First-principles data

hcp copper (P6$_{3}$/mmc, No. 194), (0001) surface plane, 10.5 Å thick film by PW91 (remark: doubtful: it includes the strain energy of another functional's geometry) -> surface formation energy 1.5 J/m2 [measured: Cu (fcc, Fm-3m): mean surface energy 1.75 J/m²]
bcc indium metal, (110) surface plane, 13.5 Å thick film by PBE (remark: doubtful) -> density of states within about 0.2 eV of the Fermi energy 0.532 states/eV per atom
Ti$_{2}$GeO$_{6}$ (C222, No. 21) by revPBE (remark: doubtful: it includes the strain energy of another functional's geometry) -> formation energy per atom -2.5 eV per atom
GaBAs2 (P-4m2), C substituting for B, 1 in 8 by LDA -> computed HOMO-LUMO energy gap ΔE$_{HL}$ 0.000 eV
HfZrO4 (P21), (001) surface, 10.6 Å film by PBE -> ionization potential (IP) 4.2 eV
wurtzite CdO (P63mc), (11-20) surface, 3.6 Å film by PBEsol -> mean nearest-neighbour (NN) spacing 2.203 Å, extent of the slab's atomic coordinates along the surface normal 1.227 Å, minimum interatomic distance 2.203 Å
Ga3NAs2 (Imm2), (100) surface, 5.7 Å film by LDA -> EA 4.6 eV
Ga$_{3}$BP$_{4}$ (P-43m, No. 215) by SevenNet-0 (machine-learned potential) -> isotropic shear modulus μ (Hill approximation) 36.54 GPa, aggregate Young's modulus Y (VRH) 95.74 GPa, maximum zone-centre phonon frequency ω$_{max}$ of the modelled cell 500.5 cm^-1, mixing enthalpy with respect to F-43m BP and F-43m GaP 115.4 meV/atom, Poisson's ratio ν$_{H}$ in the Hill approximation 0.310, empirical Vickers hardness estimate 5.517 GPa
Li$_{2}$MgBi (P4/mmm, No. 123) by RPBE -> density of states within about 0.4 eV of the Fermi energy 0.261 states/eV per atom
GaAlSb2 (R3m), Ti substituting for Al, 1 in 7 by PBE -> net spin magnetisation per cell 0.998 μB, highest spin moment of any atom 0.693 μB
cadmium(II) selenide (CdSe), (10-10)-oriented film, ~11 Å thick, outermost Se replaced by S by PBEsol -> EA 4.6 eV
AlB2-type CaGa$_{2}$, (11-20) surface plane, 6.5 Å thick film by PBEsol -> E$_{vac}$ − E$_{F}$ 3.9 eV
Bi2Sb2SeSTe4, neutral Te vacancy (site 4 of 4) in a sheet, 20-atom cell by AM05 (remark: doubtful) -> EA 5.0 eV
Zn$_{4}$Te$_{3}$S (P-43m, No. 215), neutral zinc-site vacancy (V$_{\mathrm{Zn}}$), supercell of 32 atoms by PBE (remark: doubtful: the moment doesn't fit the electron count, so bands are partly filled on this k-mesh) -> net spin magnetisation per cell 0.889 μB, highest spin moment of any atom 0.177 μB
lead difluoride (PbF$_{2}$) (P4$_{1}$2$_{1}$2, No. 92), (001) surface plane, 8.0 Å thick film by optB86b-vdW -> computed E$_{gap}$ 4.5 eV [measured: bulk PbF2 (CaF2 type, Fm-3m): band gap 5.0 eV (approximate)]
B2NP, (11-20) film, about 7 Å thick (on the ordered crystal's own axes) by LDA -> EA 5.1 eV
CoPt2Ni3 (C2/m), (100) surface, 6.4 Å film by PBE -> mean nearest-neighbour (NN) spacing 2.532 Å, extent of the slab's atomic coordinates along the surface normal 4.157 Å, minimum interatomic distance 2.513 Å
TaGe$_{2}$Sb (R3m, No. 160), (11-20) surface plane, 3.7 Å thick film by PBE -> ionization potential (IP) 4.8 eV
Ti$_{2}$SiGe (P2/m, No. 10), +1.5% biaxial strain in the (001) plane, indexed on the ordered cell by PBEsol -> density of states within about 0.4 eV of the Fermi energy 0.638 states/eV per atom
chalcopyrite magnesium germanium diarsenide, (110) surface plane, 4.2 Å thick film by HSE06 -> computed E$_{gap}$ 1.7 eV
SnSiO$_{4}$ (P2$_{1}$, No. 4) by PBE+D3(BJ) (remark: doubtful: it includes the strain energy of another functional's geometry) -> formation energy per atom -2.0 eV per atom
BaSr2TiMoO8 (R3m) by PBE -> cell volume per atom 16 Å3/atom
willemite-II Si3N4 (I-43d), C substituting for N, 1 in 16 by PBE0@PBE -> computed HOMO-LUMO energy gap ΔE$_{HL}$ 2.970 eV, highest spin moment of any atom 0.221 μB
Ga$_{2}$TeSe (P6$_{3}$mc, No. 186) by r2SCAN+D3(BJ) -> computed lowest direct bandgap 0.858 eV [measured: GaTe0.5Se0.5 (alloy, monoclinic, C2/m): band gap 1.8 eV (nanostructure, photoluminescence)]
hexagonal niobium disilicide, (0001) surface plane, 8.8 Å thick film by PBE -> E$_{vac}$ − E$_{F}$ 4.0 eV [measured: NbSi2 (P6222): work function 4.34 eV]
InAlP2 (P-4m2), (100) surface, 14.0 Å film by r2SCAN -> EA 4.3 eV
SnSi (P1) by r2SCAN -> computed E$_{gap}$ 0.0 eV
Na$_{2}$La$_{2}$Sb$_{2}$O (Imm2, No. 44), (100) surface plane, 4.7 Å thick film by PBE -> ionization potential (IP) 3.2 eV
ZrTiGe2 (Amm2), (010) surface, 5.8 Å film by PBEsol (remark: doubtful: it includes the strain energy of another functional's geometry) -> surface formation energy 1.8 J/m2
Ni3RuSi8 (Pm-3m), neutral Si vacancy, 24-atom cell, from the pure elements by PBE -> E$_{form}$ 1.6 eV
monoclinic ZrO2 (P21/c), neutral O vacancy (4-fold site), 24-atom cell, O-rich by SevenNet-l3i5 (machine-learned potential) -> E$_{form}$ 6.4 eV
MnP-type rhodium monogermanide, (100) surface plane, 5.7 Å thick film by AM05 -> E$_{vac}$ − E$_{F}$ 4.6 eV